Calculated properties

[PBEsol] BaFeRhP2 (I-4m2): volume = 18.3 Å³/atom
[r²SCAN] delafossite copper scandium oxide (R-3m): volume = 12.7 Å³/atom; vs measured: volume 12.75 Å³/atom (diffraction)
[PET-OMat-S (machine-learned potential)] V5Se2S2 (C2/m): volume = 15.1 Å³/atom
[r²SCAN] La2Al2SiGeO10 (C2): volume = 11.7 Å³/atom
[r²SCAN] In4AlAs4Sb (Cm): volume = 28.6 Å³/atom
[HSE06] columbite-type stannic oxide: volume = 11.8 Å³/atom; vs measured: SnO2 (P42/mnm): volume 11.92 Å³/atom (diffraction)
[PBEsol] Ta4In (I4/m): volume = 18.4 Å³/atom
[PET-OMAD-S (machine-learned potential)] Ta3TiV6W2 (R3m): volume = 15.1 Å³/atom
[PBEsol] AgAl3 (Pmmn): volume = 16.2 Å³/atom
[PBEsol] YbPd4Pt (Cmmm): volume = 17.2 Å³/atom
[r²SCAN] Cu4Hg2SnGeS8 (Amm2): volume = 20.6 Å³/atom
[MACE-MPA-0 (machine-learned potential)] Sr2ScTiO6 (Fm-3m): volume = 13.2 Å³/atom
[r²SCAN] YAgSTe (C2/m): volume = 25.8 Å³/atom
[PET-MAD-S 1.6 (machine-learned potential)] Ag3In (Pmmn): volume = 18.3 Å³/atom; vs measured: Ag3In (Pm-3m): volume 17.79 Å³/atom (diffraction)
[r²SCAN] CrTiSiN (R3m): volume = 11.8 Å³/atom
[r²SCAN] BaSr3Au6 (Amm2): volume = 28.3 Å³/atom
[HSE06] CdSnS2 (P63mc): volume = 26.7 Å³/atom
[rev-vdW-DF2] Ru2AgAu3O10 (Pmm2): volume = 14.8 Å³/atom
[SevenNet-0 (machine-learned potential)] MnCoPt2Ni2 (P2/m): volume = 12.6 Å³/atom
[PBEsol] CoAu3Ni3 (Imm2): volume = 13.3 Å³/atom
[MACE-MPA-0 (machine-learned potential)] Ni4InSb (Cmcm): volume = 14.5 Å³/atom
[MACE-MPA-0 (machine-learned potential)] Rh4Co4Hg4Al3Ga (P-43m): volume = 15.0 Å³/atom
[MACE-MPA-0 (machine-learned potential)] BAl4PAs4 (Cm): volume = 21.1 Å³/atom
[MACE-MPA-0 (machine-learned potential)] LuScMnFe3C4 (C2): volume = 10.7 Å³/atom
[PET-MAD-S 1.6 (machine-learned potential)] K2NaZnF6 (Fm-3m): volume = 13.9 Å³/atom
[PBEsol] Pb6Sn2Te3S5 (Cm): volume = 28.4 Å³/atom
[MACE-MPA-0 (machine-learned potential)] Ta2RuPdSn2 (I-42d): volume = 19.9 Å³/atom
[PET-OMat-S (machine-learned potential)] Pb2SnS2Te (P-3m1): volume = 28.9 Å³/atom
[PBEsol] V5IrGa2 (I4/mmm): volume = 13.3 Å³/atom
[MACE-MPA-0 (machine-learned potential)] EuRhAl4SiGe (I4/mmm): volume = 18.4 Å³/atom
[PET-OMat-S (machine-learned potential)] NbWMo2 (Immm): volume = 16.5 Å³/atom
[PET-OMat-S (machine-learned potential)] Rb5ClI4 (Immm): volume = 49.5 Å³/atom